## Al3 Ce1 Cu2 (P6/mmm)
SevenNet-0 (machine-learned potential) results
lowest optical phonon frequency at Γ (imaginary shown as negative): 79.11 cm^-1

## intermetallic Mo$_{2}$Ni (I4/mcm, no. 140)
LDA results
average DOS within approximately ±0.2 eV of the Fermi level: 1.070 states/eV per atom

## Cu2SO3 (P21/c)
r²SCAN results
shortest bond length from S to its first coordination sphere: 1.520 Å
maximum first-shell bond length around sulfur: 1.537 Å

## Ge$_{5}$MoRh$_{4}$ (P4/mmm, no. 123)
PBEsol+DMFT results
theoretical energy gap: 0.0 eV

## C$_{6}$H$_{18}$SSi$_{2}$ (C2/c, no. 15)
r²SCAN+rVV10 results
CBM effective mass: 0.53 m_0

## C$_{2}$N$_{4}$O$_{4}$Te$_{3}$ (C2/c, no. 15), +1.2% axial strain in the [010] direction
HSE06+D3 results
theoretical minimum vertical band gap: 1.368 eV
strain energy per atom: 0.240 meV atom⁻¹
uniaxial normal stress (compression negative): 0.458 GPa

## Mg$_{2}$Pb$_{2}$S$_{3}$Se (Cmm2, no. 35)
HSE06 results
ΔH$_{f}$: -0.9 eV atom⁻¹

## CaTiGe$_{2}$O$_{7}$ (C2, no. 5), -0.5% isotropic strain within the (001) plane
HSE06+BSE results
lowest direct exciton binding energy: 1.181 eV
lowest bright exciton energy: 3.977 eV
RI at 589 nm (incl. excitons): 2.099

## CuAl$_{3}$P$_{2}$Te$_{2}$ (P-4m2, no. 115)
vdW-DF-cx results
remark: without LO-TO splitting
highest Γ-point phonon frequency: 418 cm^-1

## BaPbHf$_{2}$O$_{6}$ (barium lead hafnium oxide) (Pmm2, no. 25)
vdW-DF-cx results
remark: doubtful: it includes the strain energy of another functional's geometry
ΔH$_{f}$: -3.2 eV atom⁻¹

## NiOF$_{3}$ (C2/m, no. 12)
rVV10 results
unit-cell edge length a: 11.61 Å
b: 3.061 Å
c-axis lattice parameter: 7.063 Å
density ρ: 3.585 g/cm3
avg. NN distance r$_{NN}$: 1.762 Å
β (conventional cell): 103.5 deg

## VInO$_{3}$ (vanadium indium oxide) (P6$_{3}$/mmc, no. 194)
v2-sregTM results
largest local spin magnetic moment μ$_{spin}$: 1.858 Bohr magnetons
median optical transition energy: 5.603 eV

## C$_{18}$H$_{12}$N$_{4}$ (P-1, no. 2), +3% isotropic strain within the (001) plane
vdW-DF2 results
remark: doubtful
CBM effective mass: 1.85 m_0

## cubic perovskite barium ruthenate
r²SCAN results
net spin moment: 0.5 μB/atom
expt.: saturation moment per atom 0.16 μB (3C cubic perovskite)

## intermetallic Ag$_{5}$Pd$_{3}$ (P2/m, no. 10), in the unit cell of Ag$_{5}$Cu$_{3}$
r²SCAN results
avg. NN distance r$_{NN}$: 2.703 Å
mean first-shell distance at the Pd site: 2.758 Å

## UCoSb (uranium cobalt antimonide) (F-43m, no. 216)
r²SCAN results
remark: doubtful
net spin moment: 0.7 μB/atom

## Zn$_{2}$Hg$_{2}$SeTe$_{3}$ (Cm, no. 8)
PBEsol results
remark: doubtful: it relaxed to a cell whose proportions differ from the given one's by over 8%
volume per atom: 30 Å³ per atom

## NaCaAs (sodium calcium arsenide) (F-43m, no. 216)
LDA results
volume per atom: 26 Å³ per atom

## perovskite bismuth indate (Pna2$_{1}$, no. 33), +2.25% isotropic strain within the (100) plane
PBEsol results
optical absorption threshold at 10 per micron: 3.033 eV
reflectivity at 589 nm: 21.81 %
refractive index at a wavelength of 589 nm: 2.753
589 nm extinction coefficient: 0.000
refractive index at a wavelength of 193 nm: 1.925
193 nm extinction coefficient: 1.572

## Mo$_{2}$V$_{2}$S$_{3}$Te$_{5}$ (P3m1, no. 156)
vdW-DF2 results
average DOS within approximately ±0.4 eV of the Fermi level: 0.391 states/eV per atom
spin polarisation of the electronic states near the Fermi level: 2.74 %
largest local spin magnetic moment μ$_{spin}$: 1.049 Bohr magnetons

## intermetallic Mn$_{3}$Pt$_{7}$ (C2/m, no. 12), alternating spin-up and spin-down (010) planes
PBEsol results
theoretical energy gap: 0.0 eV

## C$_{14}$H$_{12}$Cl$_{6}$Si$_{2}$ (P-1, no. 2), at 1.5 gigapascals
LDA results
CBM effective mass: 1.62 m_0

## Ge$_{5}$SiC$_{4}$ (Imm2, no. 44)
vdW-DF3-opt2 results
remark: doubtful: it includes the strain energy of another functional's geometry
ΔH$_{f}$: 0.9 eV atom⁻¹

## C$_{10}$H$_{10}$Cl$_{2}$CdN$_{6}$O$_{2}$ (P-1, no. 2)
r²SCAN+D3(BJ) results
remark: without LO-TO splitting
highest Γ-point phonon frequency: 3580 cm^-1